DFT results

Mg2 O8 Si1 Sn1 Zn2 (space group No. 44) by GGA-PBE -> V/N 10.9 A^3/atom
Al1 Ga1 Sb2 (space group No. 160), neutral antimony on the aluminum site, 28-atom host supercell, chemical potentials taken from the elemental phases by SevenNet-0 (machine-learned potential) -> defect formation enthalpy ΔH$_{f}$ 1.00 eV
ScHO2 (space group Cmc21), sheet, 2 layers by HSE06 hybrid DFT -> ionisation energy 6.33 eV
fcc Co by optB88-vdW -> single-crystal elastic constant C44 140.1 GPa, maximum site-projected spin moment 1.597 μ_B, Poisson's ratio from the Hill-averaged bulk and shear moduli 0.306, v$_{L}$ (polycrystal) 6.172 km s⁻¹, speed of sound (shear waves, polycrystal) 3.263 km s⁻¹, Debye temperature Θ$_{D}$ from the average sound velocity 490.7 K [experiment: C44 92 GPa (298 K), Poisson's ratio 0.337 (β (fcc), 298 K), Debye temperature 410 K (cubic); Co (P63/mmc): longitudinal speed of sound 5.827 km/s (298 K), transverse speed of sound 3000 m/s; Co (cubic close-packed (fcc), nanocrystalline, Fm-3m): ordered moment 1.8 μB (film, 21.6 nm, for Co, 300 K, SQUID magnetometry)]
As1 In1 (space group No. 156), oxygen-for-arsenic substitution, on 1 of 18 sublattice sites by GGA-PBEsol (remark: doubtful) -> net spin magnetisation per cell 0.243 μ_B, maximum site-projected spin moment 0.013 μ_B
(0001) Pb2 W1 surface (space group No. 180), 12.7 Å slab by DFT-LDA -> density of electronic states g(E) within roughly 0.2 eV on either side of the Fermi level 0.805 states/eV per atom
Mo1 N2 W1 (space group No. 25) by r2SCAN meta-GGA -> density of electronic states g(E) within roughly 0.4 eV on either side of the Fermi level 0.508 states/eV per atom
(100) Pd1 Pt1 Si2 surface (space group No. 31), 3.6 Å slab by GGA-PBEsol -> E$_{vac}$ − E$_{F}$ 4.91 eV
C4 Hf3 Mo1 (space group No. 166), neutral molybdenum on the hafnium site (site 1 of 2), 32-atom host supercell, chemical potentials taken from the elemental phases by MACE-MPA-0 (machine-learned potential) -> defect formation enthalpy ΔH$_{f}$ 2.34 eV
L11 PtCu (space group R-3m), (10-10) surface, 3.9 Å film by GGA-PBE -> average distance from each atom to its closest neighbor 2.569 angstrom, film thickness t from the outermost nuclear positions 2.409 angstrom, minimum distance between any two atoms 2.553 angstrom
(100) Mn2 Sb1 surface (space group No. 129), 3.9 Å slab by DFT-LDA (remark: not the ground state) -> magnetic moment 2.20 μB per atom
Nb1 Se2 (space group No. 194), freestanding sheet, 4L by r2SCAN meta-GGA -> E$_{vac}$ − E$_{F}$ 5.74 eV [experiment: Nb1 Se2 (P63/mmc): work function 5.9 eV]
O8 Si2 Sn1 Ti1 (space group No. 6) by GGA-PBE -> directional harmonic mean hole mass ⟨1/m$_{h}$*⟩⁻¹ 1.617 m0, alloy formation enthalpy from the Pmn21 parent compounds SnSiO$_{4}$ and TiSiO$_{4}$ 7.294 meV/atom
O4 Sc1 Ta1 (space group No. 36) by MACE-MPA-0 (machine-learned potential) -> highest Γ-point phonon frequency of the simulation cell 955.6 cm^-1
B1 Ni1 (space group No. 63), neutral hydrogen interstitial defect, 24-atom supercell, B-rich conditions by GGA-PBE -> defect formation enthalpy ΔH$_{f}$ 1.49 eV
MgCdGe2As4 (space group I-4) by DFT-LDA -> arithmetic mean of the Voigt and Reuss shear moduli 27.61 GPa, Young's modulus (Voigt–Reuss–Hill average) 72.37 GPa, highest Γ-point phonon frequency of the simulation cell 306.0 cm^-1, Poisson's ratio from the Hill-averaged bulk and shear moduli 0.310, v$_{L}$ (polycrystal) 4.507 km s⁻¹, speed of sound (shear waves, polycrystal) 2.363 km s⁻¹